First-principles data

| Crystal | Space group | Case | Method | Remark | Incompressibility [GPa] | experimental value |
|---|---|---|---|---|---|---|
| Mg₃O₂S | P-3m1 | - | WC | - | 116 | - |
| NiCo₄Si₁₀ | I4/mmm | - | PET-OMat-S (machine-learned potential) | - | 166 | - |
| Sb₂Te₃ | Pnma | - | PBE+D3(BJ) | - | 28 | Sb2Te3 (R-3m): bulk modulus 44.8 GPa (single crystal) |
| Sc2InGa2N5 | R-3m | - | PET-MAD-S 1.6 (machine-learned potential) | - | 218 | - |
| AlSc₄N₅ | R-3m | - | GGA-PBE | - | 206 | - |
| InP | - | - | DFT-LDA | - | 72 | bulk modulus 71 GPa (cubic) |
| VH | Fm-3m | on the lattice of NiH | MACE-MPA-0 (machine-learned potential) | - | 367 | - |
| B2 AlCo | - | fixed CoFe cell | MACE-MPA-0 (machine-learned potential) | - | 182 | unstrained AlCo (Pm-3m): bulk modulus 162 GPa |
| Be₂K₂AsSb | P-6m2 | - | PET-MAD-S 1.6 (machine-learned potential) | - | 37 | - |
| Zr₅C₂N₃ | R-3m | - | PET-OMAD-S (machine-learned potential) | - | 230 | - |
| diamond-cubic Ge | Fd-3m | - | GFN1-xTB (tight binding) | - | 69 | bulk modulus 75 GPa (diamond, 300 K) |
| PtPdSe₂ | P-3m1 | - | GGA-PBE | - | 114 | - |
| Sn₂Mo | I4/mmm | - | MACE-MPA-0 (machine-learned potential) | - | 100 | - |
| Ga₃YN₄ | Pm-3m | fixed ScGa₃N₄ cell | GGA-PBE | doubtful | 258 | - |
| Ga₂Pb₂Au | Aea2 | - | SevenNet-0 (machine-learned potential) | - | 41 | - |
| fluorite-type NiSi₂ | - | - | SevenNet-l3i5 (machine-learned potential) | - | 155 | - |
| WTiGe₂Si₂ | Amm2 | - | PET-OMat-S (machine-learned potential) | - | 148 | - |
| simple cubic Sb | - | - | PET-MAD-S 1.6 (machine-learned potential) | - | 53 | Sb (R-3m): bulk modulus 40.43 GPa (298 K, isothermal) |
| Sn₂GeSiO₈ | Pm | - | SevenNet-l3i5 (machine-learned potential) | - | 203 | - |
| WN | P-6m2 | fixed TaN cell | GGA-PBE | - | 297 | unstrained WN (P-6m2): bulk modulus 342 GPa (powder, hydrostatic volume compression) |
| AgPt₃ | Pm-3m | - | DFT-LDA | - | 260 | - |
| alpha-Sn | Fd-3m | - | GGA-PBE | - | 36 | bulk modulus 42.6 GPa (α (diamond cubic)) |
| AlInO₃ | R32 | - | GGA-PBE | - | 187 | - |
| C15b AuBe₅ | - | - | BLYP | doubtful | 192 | - |